First-principles data

At the vdW-DF level, Ruddlesden-Popper Ba2ZrO4 (space group No. 139) shows an average volume per atom of 17.8 Å³ per atom. Experimentally, it has a volume of 17.16 Å³/atom (diffraction).
At the TPSS level, Y5AgIn4 (space group No. 123) shows a calculated bandgap of 0.00 eV.
According to r²SCAN, Cd6HgS3Te4 (space group No. 160) (remark: doubtful: the gap is so narrow that the bands may be crossed or inverted) has a calculated bandgap of 0.07 eV.
According to HISS, IrCo2AgAl4 (space group No. 5) has a calculated bandgap of 0.00 eV.
At the PBEsol level, Co2PtNi (space group No. 51) (at a pressure of 8 GPa) shows a density of states N(E) averaged over approximately E_F ± 0.2 eV of 1.090 states/eV per atom, a near-E_F spin polarization of -46.27 % and a largest single-site spin moment (m_max) of 1.686 μB.
According to MACE-MPA-0 (machine-learned potential), Lu4Co2Sn5 (space group No. 12) (remark: without LO-TO splitting) has a highest phonon wavenumber at q = 0 (without LO–TO splitting) of 235 cm⁻¹.
According to PBEsol+DMFT, HfVO4 (space group C2/m) (+1.6% biaxial strain in the (001) plane) has a largest screened d-shell local moment in the paramagnetic phase of 1.012 μB and a largest unscreened (instantaneous) d-shell local moment of 1.571 μB.
At the r2SCAN+rVV10 level, MgGe2I6 (space group No. 12) (remark: doubtful) shows a hole effective mass (harmonic mean over directions) of 0.901 mₑ.